Computed values

formula & symmetry & system & method & remark & result & experiment \\
\hline
tetragonal Na$_2$Rb$_2$STe & P4mm, #99 & - & r2SCAN meta-GGA & - & m$_e$* 0.28 m0 & - \\
tetragonal CdLiCsS$_2$ & I$\bar{4}$m2, #119 & - & HSE06 hybrid DFT & - & E$_{form}$ -1.16 eV per atom & - \\
monoclinic BiSbAlS$_4$Cl & Cm, #8 & - & SevenNet-l3i5+D3(BJ) (machine-learned potential) & - & E$_{form}$ -0.80 eV per atom & - \\
orthorhombic GaIn$_3$As$_4$ & Pmm2, #25 & - & r2SCAN meta-GGA & - & a 4.238 Å; lattice constant b 8.490 Å; unit-cell parameter c 5.995 Å; crystal density 5.496 g/cm³; average nearest-neighbor distance 2.552 Å & - \\
monoclinic RuGe$_2$ & C2/m, #12 & +1% strain along [100], no Poisson relaxation & PET-MAD-S 1.6 (machine-learned potential) & - & lowest optical-branch frequency at the BZ center (negative for an imaginary mode) 102.7 1/cm & - \\
tetragonal AlZnBO$_4$ & I$\bar{4}$, #82 & (001) plane strained biaxially by -0.8% & r2SCAN+D4 & - & V/N 10.0 Å³/atom & - \\
monoclinic Sn$_4$Se$_3$S$_5$ & Cm, #8 & - & rVV10 & - & m$_e$* 0.37 m0 & - \\
MgZnSe2 & R3m & -3.6% biaxial strain in the (0001) plane, other dimensions held & DFT (PBEsol) & - & calculated band-gap energy 1.78 eV & - \\
omega-Ti & - & -2.4% axial strain in the [1$\bar{1}$00] direction & HSE06 hybrid DFT & - & average Fermi velocity 2.273 10⁵ m/s; E$_{strain}$ 5.885 meV per atom; tension-positive uniaxial stress -4.690 GPa & - \\
BaSr3H6Br2 & Cm & - & optPBE-vdW & - & V/N 19.4 Å³/atom & - \\
cubic In$_3$MgO & Pm$\bar{3}$m, #221 & - & r2SCAN+rVV10 & - & N(E) within ~0.4 eV of E$_F$ 0.456 states/eV per atom & - \\
rhombohedral ScSbNi$_2$O$_6$ & R3, #146 & (11$\bar{2}$0) plane strained biaxially by -0.5% & EV93 & not the ground state & magnetization M 0.40 μ_B/atom & - \\
M'-type TaYO$_4$ & - & under +4.5% shear between [010] and [100] & HSE06 hybrid DFT & - & calculated minimum vertical band gap 6.100 eV; E$_{strain}$ 5.719 meV per atom; tangential stress 3.296 GPa & unstrained TaYO4 (C2/c): band gap 5.0 eV (transmittance) \\
TaTiN2 & Pmc21 & - & PET-OMAD-S (machine-learned potential) & without LO-TO splitting & ω$_{max}$(Γ) 598 1/cm & - \\
Ag2SnPbBr6 & Cm & - & DFT (PBEsol) & doubtful: the cell and its end members may not have kept one structure & mixing enthalpy with respect to P1 AgSnBr$_3$ and P1 AgPbBr$_3$ 1.017 meV per atom & - \\
KDyTe2 & R-3m & - & DFT (PBEsol) & - & single-crystal elastic constant C11 50.40 GPa; single-crystal elastic constant C12 15.89 GPa; single-crystal elastic constant C13 19.39 GPa; single-crystal elastic constant C33 45.08 GPa; single-crystal elastic constant C44 19.49 GPa; Poisson's ratio from the Hill-averaged bulk and shear moduli 0.268 & - \\
trigonal AlInPAs & P3m1, #156 & - & PBEsol on HSE06 bands + SOC & - & direction-averaged μ$_e$ at 300 K 1529 cm2/V·s; μ$_n$ (⊥ c, T = 300 K) 1613 cm2/V·s; c-axis component of the electron mobility tensor at 300 K 1361 cm2/V·s; μ$_n$ (∥ stress, 300 K) 1613 cm2/V·s; average electron mobility perpendicular to the stress at 300 K 1487 cm2/V·s; one-third of the trace of the hole mobility tensor at 300 K 188.6 cm2/V·s & - \\
cubic IrTaSi & F$\bar{4}$3m, #216 & (001) plane strained biaxially by -1.5% & PET-MAD-S 1.6 (machine-learned potential) & - & average lattice thermal conductivity at 300 K 57.85 W/m·K; κ$_{lat}$ ⊥ c at 300 K 56.60 W/m·K; c-axis phonon thermal conductivity κ$_{ph}$ at T = 300 K 60.35 W/m·K; κ$_l$,avg (300 K, no isotope scattering) 58.48 W/m·K & - \\
monoclinic Al$_2$AuPd$_3$Mg$_4$ & C2, #5 & - & DFT (PBEsol) & - & V/N 17.5 Å³/atom & - \\
NiCuTe & P4/nmm & - & r2SCAN meta-GGA & - & ρ$_{0λ}$ along c 16.08 10⁻¹⁶ Ω m² & - \\
triclinic Zn$_2$HgCdSe$_3$Te & P1, #1 & - & DFT-LDA & - & V/N 25.9 Å³/atom & - \\
NbW2C & Cmcm & - & r2SCAN+SOC & - & V/N 13.4 Å³/atom & - \\
Heusler GaFe$_2$V & - & - & DFT (PBEsol) & - & N(E) within ~0.2 eV of E$_F$ 0.152 states/eV per atom; average Fermi velocity 2.173 10⁵ m/s; isotropic shear modulus μ (Hill approximation) 133.3 GPa; modulus of elasticity (Hill average) 339.1 GPa; single-crystal elastic constant C11 412.6 GPa; single-crystal elastic constant C12 165.9 GPa & - \\
orthorhombic Al$_3$TaTi$_2$ & Pmmm, #47 & - & MACE-MPA-0 (machine-learned potential) & - & E$_{form}$ -0.36 eV per atom & - \\
tetragonal GaPdIr$_2$ & P4/mmm, #123 & - & DFT-LDA & - & calculated band-gap energy 0.00 eV & - \\
monoclinic NiMnCo$_4$Fe$_6$ & C2/m, #12 & - & r2SCAN meta-GGA & - & V/N 11.6 Å³/atom & - \\
cubic Ba$_3$SiO$_5$ & P$\bar{4}$3m, #215 & - & r2SCAN meta-GGA & - & m$_e$* 0.43 m0 & - \\
cubic Be$_4$Se$_3$O & P$\bar{4}$3m, #215 & +1% axial strain in the [110] direction & N12 & without LO-TO splitting & ω$_{max}$(Γ) 668 1/cm & - \\
CaZnIn5 & P4/mmm & - & r2SCAN meta-GGA & - & V/N 25.0 Å³/atom & - \\
monoclinic Pd$_3$CaSr$_2$Si$_6$ & C2/m, #12 & - & DFT (PBEsol) & without LO-TO splitting & ω$_{max}$(Γ) 340 1/cm & - \\
hexagonal CaTe & P6$_3$/mmc, #194 & - & r2SCAN meta-GGA & - & calculated band-gap energy 2.35 eV & CaTe (Fm-3m): optical gap 4.1 eV \\
SnGe3C2 & P3m1 & - & DFT (PBEsol) & - & single-crystal elastic constant C33 227.6 GPa; single-crystal elastic constant C44 52.14 GPa; Poisson's ratio from the Hill-averaged bulk and shear moduli 0.278; Vickers hardness predicted by an empirical model 7.787 GPa; v$_L$ (polycrystal) 5.322 km s⁻¹; speed of sound (shear waves, polycrystal) 2.950 km s⁻¹ & - \\